Calculated properties

Within DFT-r2SCAN, tetragonal K4Ag3NiTe4 [P-42m] is found to have a calculated min. direct gap of 0.74 eV and a calculated electronic band gap E_g with SOC included of 0.64 eV.
Within DFT-r2SCAN, orthorhombic Sr3GaSb3 [Cmce] (spin-unpolarized) is found to have a calculated min. direct gap of 0.37 eV.
Within DFT-HSE06, monoclinic Zr2TiO6 [C2/c] is found to have a calculated min. direct gap of 4.75 eV.
SiTeO5 [C2/c] was studied in r²SCAN+rVV10, where its calculated min. direct gap equals 3.16 eV.
Within DFT-HSE06, CsAl2I7 [Pnma] is found to have a calculated min. direct gap of 3.83 eV and a calculated electronic band gap E_g with SOC included of 3.56 eV.
scheelite-type calcium selenate was studied in DFT-HSE06, where its calculated min. direct gap equals 5.83 eV and its calculated electronic band gap E_g with SOC included equals 5.78 eV.
monoclinic ErYO2(SeO4) [P21/m] was studied in r²SCAN+rVV10 (remark: 4f levels left out), where its calculated min. direct gap equals 3.92 eV.
Within r²SCAN+U, SrMnSiO5 [Pnma] is found to have a calculated min. direct gap of 1.38 eV.
Within r²SCAN+U, monoclinic MnCrOF2 [P2/m] is found to have a calculated min. direct gap of 2.31 eV.
cubic zirconia [Fm-3m] was studied in r²SCAN+rVV10, where its calculated min. direct gap equals 4.28 eV. In the lab, ZrO2 (monoclinic, P21/c) shows a smallest direct gap of 5.3 eV (electron energy loss spectroscopy).
cubic Rb3AgO [Pm-3m] was studied in DFT-HSE06, where its calculated min. direct gap equals 1.07 eV.
Within DFT-r2SCAN, orthorhombic Sr3ScAs3 [Cmcm] is found to have a calculated min. direct gap of 1.32 eV.